Computed values

## GeSSe [Ima2], on the lattice of SiSSe
HSE06+D3 results
effective mass of electrons: 0.72 m₀

## Cu5PtNi2 [I4/mmm]
SevenNet-l3i5 (machine-learned potential) results
minimum optical phonon frequency ω_min at the Γ point (imaginary modes negative): 98.48 cm^-1

## half-Heusler PtTiGe [No. 216]
PBEsol results
effective mass of electrons: 0.54 m₀

## alpha-manganese sulfate, sheared by +1.5% between the [010] and [100] axes
r2SCAN results
nearest-neighbor distance averaged over all atoms: 1.577 Å
minimum first-shell coordination distance d_min of O: 1.457 Å
maximum distance from O to its first-shell neighbors: 1.497 Å

## GaIr [No. 14]
r2SCAN+D3(BJ) results
near-Fermi-level density of states (DOS, window half-width ≈ 0.2 eV): 0.515 states/eV per atom

## imiterite (Ag2HgS2) [P21/c]
SOGGA results
ΔHf: -0.08 eV/atom

## open-framework Si (Si24) [Cmcm]
r2SCAN results
computed direct gap Eg,dir: 0.780 eV
measured: smallest direct gap = 1.39 eV (powder, optical absorption edge)

## Ba₃SiAlSn₂ [No. 44]
PBEsol results
remark: without LO-TO splitting
highest optical phonon frequency at Γ: 381 cm^-1

## ZrCuAu₂Te₄ [No. 121]
PBEsol results
remark: without LO-TO splitting
highest optical phonon frequency at Γ: 213 cm^-1

## La3Cu2Li4 [C2/m]
HSE12 results
volume per atom: 25.2 Å^3/atom

## Ba2ZnWO6 [Fm-3m]
PBEsol results
volume per atom: 13.2 Å^3/atom
measured: volume = 13.37 Å³/atom (diffraction)

## In₂TlRbCl₄ [No. 10]
MN15-L results
remark: doubtful
harmonic average of the effective mass of holes over crystal directions: 0.405 m₀

## AlNiCoTi [No. 129]
PET-OMat-S (machine-learned potential) results
volume per atom: 12.7 Å^3/atom

## Ag₅Mn [No. 65]
r2SCAN results
computed E_gap: 0.00 eV

## digallium pentatelluride [No. 36], +1.6% uniaxial deformation along [100]
GW (G0W0 from r2SCAN) results
computed direct gap Eg,dir: 1.456 eV
measured: Ga2Te5 (I4/m): smallest direct gap = 1.36 eV (film, optical absorption corrected for scattering)

## C₁₅H₇Cl₂N₄O₂ [No. 14]
OFR2 results
harmonic average of the effective mass of holes over crystal directions: 1.230 m₀